First-principles data

| Formula | Symmetry | Case | Theory | Remark | Top optical phonon [cm⁻¹] | measured |
|---|---|---|---|---|---|---|
| monoclinic calcium bromide chloride | P2/m | (001) in-plane biaxial strain of -1.2% | PBEsol | without LO-TO splitting | 234 | - |
| hexagonal P3V2W | P-62c | - | PET-OMAD-S (machine-learned potential) | without LO-TO splitting | 457 | - |
| cubic boron arsenide | - | - | PBE | without LO-TO splitting | 680 | highest zone-centre phonon = 697.7 cm⁻¹ (zinc blende, single crystal, Raman spectroscopy) |
| trigonal AlGaInN3 | P3m1 | - | SevenNet-0 (machine-learned potential) | without LO-TO splitting | 709 | - |
| LiSrZrNbO6 | F-43m | - | optB88-vdW | without LO-TO splitting | 889 | - |
| coesite (silica) | - | (001) in-plane biaxial strain of -4.5% | non-SCC DFTB (tight binding) | without LO-TO splitting | 1342 | unstrained SiO2 (P42/mnm): highest zone-centre phonon = 966.2 cm⁻¹ (Raman) |
| trigonal BIn5N6 | P31m | - | GFN1-xTB (tight binding) | without LO-TO splitting | 739 | - |
| orthorhombic vanadium(III) oxychloride | Pmmn | (001) in-plane biaxial strain of +1.5% | rVV10 | without LO-TO splitting | 542 | - |
| BaFCl | P4/nmm | - | PBEsol | without LO-TO splitting | 283 | - |
| BSb | P-6m2 | - | PBE+D2 | without LO-TO splitting | 720 | - |
| rhombohedral AlGaO3 | R-3 | (0001) in-plane biaxial strain of +1.6% | PBE | without LO-TO splitting | 663 | - |
| orthorhombic F2INaO2 | Cmcm | (010) in-plane biaxial strain of +2.4% | PBEsol | without LO-TO splitting | 832 | - |
| monoclinic AlGaIn2P4 | Cm | - | PBEsol | without LO-TO splitting | 425 | - |
| hexagonal Ga4SrTi | P6/mmm | - | PET-OMat-S (machine-learned potential) | without LO-TO splitting | 252 | - |
| tetragonal AlInP2 | P-4m2 | (001) biaxial strain, ε_∥ = -1.5%, ε_⊥ = 0 | PBEsol | without LO-TO splitting | 432 | - |
| orthorhombic CoO4V | Cmmm | - | MACE-MPA-0 (machine-learned potential) | without LO-TO splitting | 620 | - |